DFT-PBE run on tantalum vanadium molybdenum oxide TaVMoO8, isolated sheet (remark: doubtful) finished: electron affinity = 7.40 eV
DFT-PBE run on SnGeO4(001) slab (space group P-42_1m), 18.3 Å thin film finished: electron affinity = 5.65 eV
PBE+D3 run on chalcostibite CuSbS2(010) slab, 3.8 Å thin film finished: electron affinity = 4.17 eV [lab value: CuSbS2 (Pnma): electron affinity 3.43 eV (XPS)]
rev-vdW-DF2 run on α-GeSe (space group Pnma), sheet, 3 layers finished: electron affinity = 3.84 eV [lab value: GeSe (Pnma): electron affinity 4.27 eV (ionisation energy less the band gap)]
DFT-PBEsol run on SiO2(110) slab (space group C222_1), 8.8 Å thin film finished: electron affinity = 4.25 eV [lab value: SiO2 (amorphous): electron affinity 0.9 eV (300 K, approximate)]
LDA+U run on GeTiO3 (space group R-3), sheet, 2 layers finished: electron affinity = 3.86 eV
PBE+rVV10L run on corundum-type In2O3(0001) slab (space group R-3c), 4.9 Å thin film finished: electron affinity = 4.53 eV [lab value: In2O3 (Ia-3): electron affinity 4.5 eV]
HSE06@PBE run on wurtzite CdSe(11-20) slab, 8.6 Å thin film finished: electron affinity = 4.09 eV [lab value: CdSe (P63mc): electron affinity 4.95 eV (approximate value)]
DFT-PBEsol run on rock-salt CsI(110) slab, 11.1 Å thin film finished: electron affinity = 1.62 eV [lab value: CsI (Pm-3m): electron affinity 0.1 eV]
DFT (r2SCAN) run on strontium chromium nitride Sr3CrN3 (space group P6_3/m), (0001)-oriented surface, 5.3 Å thin film (remark: doubtful) finished: electron affinity = 1.78 eV
DFT (r2SCAN) run on PNbS4(100) slab (space group I-4), 5.6 Å thin film (remark: doubtful: the cells may differ in a second way, such as a distortion that only some of them made, so their differences needn't come from the stated change) finished: electron affinity = 4.79 eV
DFT (r2SCAN) run on TaNbWSe4S2, isolated sheet (remark: doubtful) finished: electron affinity = 5.38 eV
PBE0@PBE run on GeSiO4 (space group Cmmm), (010) surface, 15.3 Å film finished: electron affinity = 4.49 eV
WC run on CdCl2-type CoCl2, isolated sheet, N = 3 layers finished: electron affinity = 6.02 eV
DFT (r2SCAN) run on hexagonal Li3P(11-20) slab, 10.6 Å thin film finished: electron affinity = 3.01 eV
DFT-PBEsol run on calcium strontium fluoride CaSrF4 (space group R-3m), (11-20)-oriented surface, 4.0 Å thin film finished: electron affinity = 1.15 eV
vdW-DF-C09 run on tin platinum selenide SnPtSe4 (space group C2/m), isolated sheet, N = 2 layers finished: electron affinity = 4.89 eV
DFT-PBE run on BaBiS2F, isolated sheet finished: electron affinity = 4.51 eV
DFT (LDA) run on In2GaAs2Sb (space group P3m1), (11-20) surface, 4.4 Å film finished: electron affinity = 3.86 eV
PBE+D3 run on B2 RbBr(110) slab, 11.5 Å thin film finished: electron affinity = 1.54 eV
DFT (LDA) run on gallium aluminum oxide GaAlO3 (space group R-3), (11-20)-oriented surface, 9.8 Å thin film finished: electron affinity = 5.11 eV
rev-vdW-DF2 run on Ga4Se3S (space group Cm), isolated sheet, 1L (remark: doubtful) finished: electron affinity = 4.07 eV
vdW-DF-C09 run on BN, isolated sheet finished: electron affinity = 1.44 eV
optB86b-vdW run on rutile TiO2 (space group P42/mnm), (100) surface, 7.0 Å film finished: electron affinity = 5.91 eV [lab value: TiO2 (rutile, P42/mnm): electron affinity 3.9 eV (approximate)]
SCAN run on Ga3AsSb2(100) slab (space group I-4m2), 10.6 Å thin film finished: electron affinity = 4.13 eV
revTPSS run on chalcopyrite MgSnP2(110) slab, 8.4 Å thin film finished: electron affinity = 4.30 eV
PBE+D3(BJ) run on tungsten molybdenum selenide WMoSe4 (space group Cm), isolated sheet, N = 2 layers (remark: doubtful) finished: electron affinity = 3.88 eV
DFT-PBEsol run on In3GaTe2Se2(100) slab (space group C2), 12.2 Å thin film finished: electron affinity = 4.62 eV
DFT (r2SCAN) run on rock-salt SnTe (space group Fm-3m), (001) surface, 15.7 Å film finished: electron affinity = 3.76 eV [lab value: SnTe (cubic, Fm-3m): electron affinity 4.5 eV (298 K)]
HSE06@PBE run on aluminum indium nitride AlInN2 (space group P4/mmm), (110)-oriented surface, 4.4 Å thin film finished: electron affinity = 3.36 eV
revPBE run on SnGeSeTe(11-20) slab (space group R3m), 6.3 Å thin film finished: electron affinity = 3.84 eV
r²SCAN+rVV10 run on HCdOCl (space group P63mc), (11-20) surface, 9.1 Å film finished: electron affinity = 3.84 eV